{"compound": "AgCdO3SV", "space_group": "P1", "method": "DFT (r2SCAN)", "remark": "without LO-TO splitting", "maximum zone-center phonon frequency (no LO-TO splitting) [cm^-1]": 839}
{"compound": "AsAuO2Ti4", "space_group": "P-6m2", "method": "DFT (PBEsol)", "remark": "without LO-TO splitting", "maximum zone-center phonon frequency (no LO-TO splitting) [cm^-1]": 487}
{"compound": "ordered Ni2Sn0.5Si0.5O4", "space_group": "F-43m", "system": "at 8 GPa", "method": "hybrid DFT (HSE06)", "remark": "without LO-TO splitting", "maximum zone-center phonon frequency (no LO-TO splitting) [cm^-1]": 828}
{"compound": "marcasite-type nickel diantimonide", "method": "PET-OMAD-S (machine-learned potential)", "remark": "without LO-TO splitting", "maximum zone-center phonon frequency (no LO-TO splitting) [cm^-1]": 242}
{"compound": "Hf3C2F", "space_group": "P-3m1", "system": "on the lattice of Hf3C2N", "method": "hybrid DFT (HSE06)", "remark": "without LO-TO splitting", "maximum zone-center phonon frequency (no LO-TO splitting) [cm^-1]": 698}
{"compound": "Mo5Ta", "space_group": "Cmmm", "system": "+1% biaxial strain in the (001) plane", "method": "hybrid DFT (HSE06)", "remark": "without LO-TO splitting", "maximum zone-center phonon frequency (no LO-TO splitting) [cm^-1]": 285}
{"compound": "CaSe3", "space_group": "Aea2", "method": "DFT (PBEsol)", "remark": "without LO-TO splitting", "maximum zone-center phonon frequency (no LO-TO splitting) [cm^-1]": 255}
{"compound": "Au2Bi2O2SSe", "space_group": "P4mm", "method": "SevenNet-0+D3(BJ) (machine-learned potential)", "remark": "without LO-TO splitting", "maximum zone-center phonon frequency (no LO-TO splitting) [cm^-1]": 435}
{"compound": "HfInZr", "space_group": "P4/nmm", "system": "-3.6% biaxial strain in the (110) plane, other dimensions held", "method": "DFT (r2SCAN)", "remark": "without LO-TO splitting", "maximum zone-center phonon frequency (no LO-TO splitting) [cm^-1]": 219}
{"compound": "AsIn3P2", "space_group": "Pmm2", "method": "PET-OMAD-S (machine-learned potential)", "remark": "without LO-TO splitting", "maximum zone-center phonon frequency (no LO-TO splitting) [cm^-1]": 328}
{"compound": "PbSn4Se5", "space_group": "R-3m", "method": "DFT (r2SCAN)", "remark": "without LO-TO splitting", "maximum zone-center phonon frequency (no LO-TO splitting) [cm^-1]": 158}
{"compound": "Ba3O6Ti2", "space_group": "I4/mmm", "method": "DFT (PBEsol)", "remark": "without LO-TO splitting", "maximum zone-center phonon frequency (no LO-TO splitting) [cm^-1]": 563}
{"compound": "ZrS3", "space_group": "P21/m", "system": "-3% uniaxial strain along [010]", "measured": "unstrained ZrS3 (P21/m): highest zone-centre phonon 525 cm⁻¹ (Raman)", "method": "r2SCAN+D3(BJ)", "remark": "without LO-TO splitting", "maximum zone-center phonon frequency (no LO-TO splitting) [cm^-1]": 540}
{"compound": "ScGaN2", "space_group": "Cm", "system": "-2% uniaxial strain along [010]", "method": "DFT (PBEsol)", "remark": "without LO-TO splitting", "maximum zone-center phonon frequency (no LO-TO splitting) [cm^-1]": 704}
{"compound": "ordered Ga0.5Al0.5BSb2", "space_group": "Amm2", "method": "SevenNet-l3i5 (machine-learned potential)", "remark": "without LO-TO splitting", "maximum zone-center phonon frequency (no LO-TO splitting) [cm^-1]": 425}
{"compound": "carbon disulphide", "space_group": "Cmce", "system": "at 1.5 GPa", "measured": "CS2 (Cmce) at ambient pressure: highest zone-centre phonon 1530 cm⁻¹ (ATR infrared)", "method": "PET-OMAD-S+D3(BJ) (machine-learned potential)", "remark": "doubtful: it relaxed to a cell whose proportions differ from the given one's by over 8%; without LO-TO splitting", "maximum zone-center phonon frequency (no LO-TO splitting) [cm^-1]": 1551}
{"compound": "Nb4N5", "space_group": "I4/m", "system": "+0.8% biaxial strain in the (001) plane", "method": "DFT (r2SCAN)", "remark": "without LO-TO splitting", "maximum zone-center phonon frequency (no LO-TO splitting) [cm^-1]": 636}
{"compound": "Al2InNP2", "space_group": "Imm2", "method": "DFT (r2SCAN)", "remark": "without LO-TO splitting", "maximum zone-center phonon frequency (no LO-TO splitting) [cm^-1]": 723}
{"compound": "SiCl3", "space_group": "R-3", "method": "optB88-vdW", "remark": "without LO-TO splitting", "maximum zone-center phonon frequency (no LO-TO splitting) [cm^-1]": 605}
{"compound": "stishovite (silicon dioxide)", "space_group": "P42/mnm", "measured": "highest zone-centre phonon 966.2 cm⁻¹ (Raman)", "method": "DFT (r2SCAN)", "remark": "without LO-TO splitting", "maximum zone-center phonon frequency (no LO-TO splitting) [cm^-1]": 958}
{"compound": "AlB3N4", "space_group": "P-43m", "system": "-1.5% uniaxial strain along [111]", "method": "DFT (r2SCAN)", "remark": "without LO-TO splitting", "maximum zone-center phonon frequency (no LO-TO splitting) [cm^-1]": 1058}
{"compound": "Na2PdH6", "space_group": "Fm-3m", "system": "+2% uniaxial strain along [001]", "method": "r2SCAN+D3(BJ)", "remark": "without LO-TO splitting", "maximum zone-center phonon frequency (no LO-TO splitting) [cm^-1]": 2011}
{"compound": "Al4CuRu", "space_group": "R-3m", "method": "MACE-MPA-0 (machine-learned potential)", "remark": "without LO-TO splitting", "maximum zone-center phonon frequency (no LO-TO splitting) [cm^-1]": 301}
{"compound": "ordered MgTe0.25Se0.75", "space_group": "Pm-3m", "system": "+2% biaxial strain in the (111) plane, other dimensions held", "method": "DFT (r2SCAN)", "remark": "without LO-TO splitting", "maximum zone-center phonon frequency (no LO-TO splitting) [cm^-1]": 249}